orthorhombic hafnium palladium silicide HfPdSi (Pnma)
functional: r2SCAN
V/N: 16.0 Å3/atom
measured: volume 16.05 Å³/atom (diffraction)

monoclinic Sr2SiS4 (P21/m)
functional: r2SCAN
V/N: 24.6 Å3/atom